Calculated properties

BaAuIn3 [I4mm, #107] was studied in HSE, where its heat of formation equals -0.55 eV/atom.

Within optB88-vdW, IrGe [Pnma] is found to have a heat of formation of -0.28 eV/atom. Experiment gives IrGe (Pnma) a formation enthalpy of -66.21 kJ/mol (direct synthesis calorimetry).

CaPdTe [P-6m2, #187] was studied in AM05+SOC, where its heat of formation equals -1.03 eV/atom.

Cd3Sn [Pm-3m, #221] was studied in HSE, where its heat of formation equals 0.06 eV/atom.

ZrPbO4 [I4_1md, #109] was studied in MS1, where its heat of formation equals -2.16 eV/atom.

Si2Te3S [C2, #5] was studied in GGA-PBEsol, where its heat of formation equals -0.15 eV/atom.

InAlB2N4 [I-42m, #121] was studied in RPA@r2SCAN, where its heat of formation equals -0.50 eV/atom.

TiAgAl [P6_3/mmc, #194] was studied in r²SCAN, where its heat of formation equals -0.17 eV/atom.

Within r2SCAN+D3(BJ), Ca4Pd4ZnAg [C2/m, #12] is found to have a heat of formation of -0.65 eV/atom.

Ca2AuAs [R3m, #160] was studied in MACE-MPA-0 (machine-learned potential), where its heat of formation equals -0.91 eV/atom.

Nb7V [I4/mmm] was studied in PET-MAD-S 1.6 (machine-learned potential), where its heat of formation equals 0.02 eV/atom.

Within r²SCAN, Ge2Si5C [Amm2] is found to have a heat of formation of 0.28 eV/atom.

Within PET-OMAD-S (machine-learned potential), MgZn4Se5 [I-4, #82] is found to have a heat of formation of -0.77 eV/atom.

Within GGA-PBEsol, K4NaLi3S2Se2 [Fmm2, #42] is found to have a heat of formation of -1.19 eV/atom.

Ca2Ag3 [Immm, #71] was studied in HSE (remark: doubtful: it includes the strain energy of another functional's geometry), where its heat of formation equals -0.26 eV/atom.

Zr4N [Pm-3m, #221] was studied in GGA-PBEsol, where its heat of formation equals -0.82 eV/atom.